F6 Ni1 Sc1 Tl1 [#149] by SCAN+rVV10 → E_form -3.08 eV per atom
B2 RhMn by WC → near-Fermi-level density of states (DOS, window half-width ≈ 0.2 eV) 0.790 states/eV per atom, mean carrier speed at the Fermi energy 3.966 10⁵ m/s, spin polarisation near the Fermi level 79.57 %, largest on-site spin moment 3.464 μ_B; vs experiment: RhMn (tetragonal CuAu (L1_0) type, P4/mmm): ordered moment = 2.3 μB (for Mn, 77 K, neutron diffraction)
LaNiO3 [R-3c], +1.2% uniaxial strain along [1-100] by r2SCAN+SOC → calculated band gap 0.00 eV; vs experiment: unstrained LaNiO3 (R-3c): band gap = 0 eV (a metal, no gap)
P1 Sc3 Se2 [#15] by MACE-MPA-0 (machine-learned potential) → polycrystalline shear modulus in the Voigt-Reuss-Hill approximation 50.59 GPa, Young's modulus (Voigt–Reuss–Hill average) 123.8 GPa, isotropic Poisson ratio (VRH) 0.224, longitudinal sound velocity vl (polycrystalline) 5.616 km/s, vt (polycrystal) 3.350 km/s, θD^el 407.5 K
Cr2FeN [P63/mmc] by TM → cell volume per atom 9.5 Å^3/atom
TiMoGe [Pnma], +2% uniaxial strain along [010] by r2SCAN → cell volume per atom 15.9 Å^3/atom
Hf1 Mo1 Si4 Ti4 [#83], uniaxially strained by +1.2% along [110] by PBEsol → calculated band gap 0.00 eV
Be1 Mg1 Se4 Zn2 [#121] by LDA → harmonic mean of the directional hole effective masses 0.309 m_0
Ba1 Hf1 P2 [#129] by PBEsol → near-Fermi-level density of states (DOS, window half-width ≈ 0.2 eV) 0.079 states/eV per atom
Al1 Au4 Ga3 Zr4 [#215] by LDA+SOC → cell volume per atom 19.6 Å^3/atom
O5 Sc2 Sr2 [#123], uniaxial strain ∥ [100]: -3%, transverse dimensions constant by r2SCAN → CBM effective mass 0.75 m_0
Co1 Ru1 Ta2 [#123], pressurized to 8 GPa by SCAN → near-Fermi-level density of states (DOS, window half-width ≈ 0.4 eV) 0.590 states/eV per atom, largest on-site spin moment 1.597 μ_B
Al3 As1 B2 Sb4 [#8] by HSE06 → calculated minimum vertical band gap 0.467 eV
Ni1 Pt2 Ru3 [#160] by PET-OMat-S (machine-learned potential) → single-crystal elastic constant C11 183.4 GPa, single-crystal elastic constant C12 191.0 GPa, single-crystal elastic constant C13 146.7 GPa, single-crystal elastic constant C33 301.2 GPa, single-crystal elastic constant C44 65.32 GPa
Ca2CuAgNiO2S2 [I-4m2] by r2SCAN → near-Fermi-level density of states (DOS, window half-width ≈ 0.2 eV) 0.240 states/eV per atom, spin polarisation near the Fermi level -76.35 %, largest on-site spin moment 1.222 μ_B
YNi2O6 [P-31m] by PBEsol → reflectance R at λ = 589 nm 36.94 %, index of refraction n for 589 nm light 3.333, extinction coefficient at 589 nm 1.538, index of refraction n for 193 nm light 1.677, extinction coefficient at 193 nm 1.095